According to MS2, cubic Au1 Ca2 P1 (Fm-3m, No. 225) has a volume of 22.6 Å³/atom. At the PET-MAD-S 1.6 (machine-learned potential) level, tetragonal Al1 Pd1 Rh2 (I4/mmm, No. 139) shows an energy of formation of -0.45 eV/atom. Measurements on YCuSi (P63/mmc) find a volume of 18.49 Å³/atom (diffraction). At the r2SCAN level, YCuSi (Cmcm) shows a volume of 18.6 Å³/atom. At the HSE06+D3(BJ) level, monoclinic Al1 Ga3 S1 Se2 Te1 (Pm, No. 6) shows an energy of formation of -0.64 eV/atom. At the PET-MAD-S 1.6 (machine-learned potential) level, triclinic Br3 Cl3 Ge1 Na1 Sc1 (P1, No. 1) shows a lowest optical phonon at the zone centre (negative if imaginary) of 35.16 cm⁻¹. According to PBEsol, vacancy-ordered double perovskite Cs2HfBr6 has a calculated smallest direct gap of 3.188 eV. According to MACE-MPA-0 (machine-learned potential), monoclinic Ge1 Ni5 (C2/m, No. 12) has an energy of formation of -0.16 eV/atom. According to PBEsol, tetragonal Al1 Ta1 Zn1 (P4/nmm, No. 129) has a bulk modulus of 126 GPa.